First-principles data

* Be2MoN4Zn [P21, no. 4]: r2SCAN meta-GGA calculated density 4.98 g cm⁻³, cohesive energy 4.93 eV/atom
* RbPbCl3 [Pnma]: HSE06 hybrid DFT calculated lowest direct bandgap 4.96 eV
* EuPd3B [Pm-3m]: r2SCAN meta-GGA V/N 16.3 Å^3/atom; vs experimental value: volume = 14.78 Å³/atom (diffraction)
* DyGaPd2 [P63/mmc, no. 194]: DFT (PBE) E_f -0.89 eV/atom
* Tl2PbCl6 [P21/c]: r2SCAN+rVV10 V/N 27.8 Å^3/atom
* K3Zn2F7 [I4/mmm]: r2SCAN meta-GGA calculated density 3.66 g cm⁻³, energy above the lowest-energy combination of other phases -1 meV/atom, cohesive energy 3.83 eV/atom
* AlTe [P63/mmc, no. 194]: rev-vdW-DF2 magnetic moment 0.00 μ_B/atom
* Ba2HO22P6V3 [P-1, no. 2]: r2SCAN+U E_f -2.69 eV/atom
* MnI2·2H2O [C2/m, no. 12]: r2SCAN+U+rVV10 V/N 17.4 Å^3/atom
* MgO4SiSr [Pnma, no. 62]: r2SCAN meta-GGA calculated density 3.98 g cm⁻³, energy above the lowest-energy combination of other phases 63 meV/atom, cohesive energy 5.94 eV/atom
* palmierite-type O8Sr3V2: HSE06 hybrid DFT calculated lowest direct bandgap 5.49 eV; vs experimental value: band gap = 3.45 eV (powder, 295 K, UV-visible diffuse reflectance)
* chalcopyrite InLiTe2: HSE06 hybrid DFT calculated lowest direct bandgap 2.29 eV, calculated E_g (with SOC) 2.00 eV, calculated density 4.72 g cm⁻³, energy above the lowest-energy combination of other phases -44 meV/atom; vs experimental value: band gap = 1.5 eV (tetragonal, direct), density = 4.87 g/cm³ (tetragonal)
* Rb3CuZrS4 [Cm]: r2SCAN meta-GGA magnetic moment 0.00 μ_B/atom
* CdEr2Ge2 [P4/mbm, no. 127]: r2SCAN meta-GGA calculated density 9.12 g cm⁻³, energy above the lowest-energy combination of other phases -27 meV/atom, DOS at the Fermi level 0.27 per eV per atom
* Co5Hf [P6/mmm, no. 191]: DFT (PBE) V/N 12.8 Å^3/atom
* Be4O5Zn [P21, no. 4]: HSE06 hybrid DFT V/N 7.7 Å^3/atom
* D019 MoRh3: DFT (PBE) shear modulus of elasticity 135 GPa, elastic modulus 348 GPa
* CdSeO3 [Pnma]: r2SCANh V/N 13.5 Å^3/atom; vs experimental value: volume = 13.43 Å³/atom (298 K, diffraction)
* LuO6Sr2Ta [R-3, no. 148]: r2SCAN meta-GGA calculated density 7.54 g cm⁻³, energy above the lowest-energy combination of other phases 7 meV/atom, cohesive energy 6.77 eV/atom
* LiOH·H2O [C2/m, no. 12]: r2SCAN meta-GGA K_0 37 GPa
* h-InMnO3 [P63cm, no. 185]: a learned potential, at 300 K with vibrations, on a structure that the potential relaxed and DFT didn't vibrationally corrected equilibrium volume at 300 K (machine learning interatomic potential) 11.54 Å^3/atom
* EuCo5P3 [Cmcm]: DFT (PBE) V/N 13.0 Å^3/atom
* AlEu2Ge2 [P4/mbm, no. 127]: r2SCAN meta-GGA shear modulus of elasticity 44.8 GPa, elastic modulus 107 GPa
* Cs2F6PbZn [Fm-3m, no. 225]: PBE0 V/N 18.5 Å^3/atom